Computed values

formula & space group & case & experimental value & method & remark & result \\
\hline
GaHf2Sb3 & P-4m2 & pressure: 3 GPa & - & vdW-DF3-opt2 & - & average volume per atom 21.4 Å³ per atom \\
FeMnLa2O6 & R-3 & - & - & SevenNet-l3i5 (machine-learned potential) & - & frequency of the lowest Γ-point optical mode (negative values denote imaginary frequencies) -256.2 cm⁻¹ \\
Si4C3Ge & I-42m & at 5 GPa & - & HSE06 & - & computed band gap Eg 0.75 eV \\
Zr3HfN4 & Pmmm & - & - & SOGGA11 & - & Debye temperature (elastic) 642.6 K \\
wurtzite ZnO & P6_3mc & -1% [1-100] uniaxial strain & unstrained ZnO (P63mc): band gap = 3.37 eV (300 K) & HSE06 & - & computed min. direct gap 2.342 eV \\
GaPO4 & I-4 & +1.5% uniaxial strain along [110], other dimensions held & unstrained GaPO4 (P3121): band gap = 7.1 eV & DSH & - & computed band gap Eg 9.85 eV \\
AlBN2 & R3m & at 5 GPa & - & DD-RSH-CAM & - & computed band gap Eg 5.05 eV \\
Sb3Se2 & R-3m & - & - & LDA & without LO-TO splitting & highest Γ-point phonon frequency 173 cm⁻¹ \\
CdMgC2N4 & R-3m & 1:1 superlattice & - & PET-OMat-S (machine-learned potential) & - & bulk modulus B 93 GPa \\
stannite CdCu2GeTe4 & - & - & - & LDA & - & average volume per atom 27.3 Å³ per atom \\
Ti3In & I4/mmm & - & - & RPA@r2SCAN & - & energy per atom referenced to the Pm-3m structure -22.47 meV per atom \\
rutile GeO2 & P4_2/mnm & ε_biax = -2.25% in the (110) plane & unstrained GeO2 (P42/mnm): volume = 9.21 Å³/atom (diffraction) & rigid-ion Morse (force field) & - & average volume per atom 9.1 Å³ per atom \\
VLiMgO4 & Cmcm & pressure: 5 GPa & VLiMgO4 (Cmcm) at ambient pressure: band gap = 3.43 eV (powder, UV-Vis diffuse reflectance) & HSE06 & - & computed min. direct gap 5.355 eV \\
AuCo2MnN & P4/mmm & keeping the MnCo2CuN lattice & - & HSE06 & - & computed band gap Eg 0.00 eV \\
GaNiTi & P-62m & ε_biax = -1% in the (10-10) plane & - & HSE06 & - & electronic density of states near the Fermi level (within about 0.2 eV) 0.373 states/eV per atom; energy relative to the unstrained structure 2.266 meV per atom; direction-averaged in-plane stress σip (positive for tension) -2.690 GPa \\
VGa & Cmcm & - & - & MACE-MPA-0 (machine-learned potential) & without LO-TO splitting & highest Γ-point phonon frequency 231 cm⁻¹ \\
Ir2HfTi & P4/mmm & keeping the ScHfIr2 lattice & - & GGA-PBEsol & - & computed band gap Eg 0.00 eV \\
zinc blende BeS & - & - & - & r²SCAN & - & arithmetic mean of the Voigt and Reuss shear moduli 69.09 GPa; isotropic Young's modulus in the Voigt–Reuss–Hill (VRH) scheme 167.6 GPa; elastic tensor component C11 163.5 GPa; elastic tensor component C12 64.28 GPa; elastic tensor component C44 86.24 GPa \\
coesite (SiO2) & C2/c & -1% biaxial strain in the (010) plane & unstrained SiO2 (phase not stated): band gap = 9.0 eV (indirect) & r2SCAN+D4 & - & computed band gap Eg 6.62 eV \\
Ga3CuP2S2 & P-4m2 & - & - & GGA-PBEsol & - & elastic tensor component C13 66.17 GPa; elastic tensor component C33 122.6 GPa; elastic tensor component C44 56.35 GPa; Voigt-Reuss-Hill Poisson ratio ν_VRH 0.282; speed of sound (longitudinal, polycrystalline) 5.789 km/s; transverse elastic wave velocity in the polycrystal 3.191 km/s \\
AlGaB2P4 & Pm & ε_biax = -2.4% in the (100) plane & - & GGA-PBEsol & - & computed band gap Eg 0.00 eV \\
TaInSr2O6 & Fm-3m & keeping the Sr2FeTaO6 lattice & unstrained TaInSr2O6 (P21/c): band gap = 3.84 eV (powder, diffuse reflectance) & GW (G0W0 from r2SCAN) & - & computed min. direct gap 6.691 eV \\
Cu4Ni2PtRh & Fmm2 & - & - & r²SCAN & - & E_f 0.00 eV/atom \\
AsSeCl & P3m1 & - & - & LDA & - & average volume per atom 22.5 Å³ per atom \\
GaAl2PSb2 & P3m1 & - & - & GGA-PBEsol & without LO-TO splitting & highest Γ-point phonon frequency 418 cm⁻¹ \\
Zr2AlC MAX phase & P63/mmc & - & - & r2SCAN+SOC & - & E_f -0.78 eV/atom \\
MgO2 & Pa-3 & - & - & r²SCAN & without LO-TO splitting & highest Γ-point phonon frequency 910 cm⁻¹ \\
AgTi & Pmma & ε_biax = +2.4% in the (010) plane & - & HSE03 & doubtful & energy relative to the unstrained structure 11.18 meV per atom \\
MgCa2N2 & C2/m & - & - & HSE06 & - & lattice parameter along the a axis 11.47 Å; length of lattice vector b 4.818 Å; unit-cell edge length c 7.390 Å; ρ_calc 2.516 g/cm³; mean nearest-neighbor separation 2.166 Å; conventional unit-cell parameter β 121.1 deg \\
SnAgLaSr & F-43m & - & - & GGA-PBEsol & - & elastic tensor component C44 27.00 GPa; Voigt-Reuss-Hill Poisson ratio ν_VRH 0.293; speed of sound (longitudinal, polycrystalline) 3.491 km/s; transverse elastic wave velocity in the polycrystal 1.889 km/s; Debye temperature (elastic) 204.2 K \\
c-BN & - & +1.5% shear, axes [110] and [001] & unstrained BN (zinc blende, F-43m): highest zone-centre phonon = 1055 cm⁻¹ (UV Raman) & CHGNet 0.3.0+D3(BJ) (machine-learned potential) & without LO-TO splitting & highest Γ-point phonon frequency 799 cm⁻¹ \\
ZnHfN2 & P3m1 & +4.5% uniaxial strain along [0001], other dimensions held & - & GW (G0W0 from r2SCAN) & - & computed min. direct gap 3.055 eV \\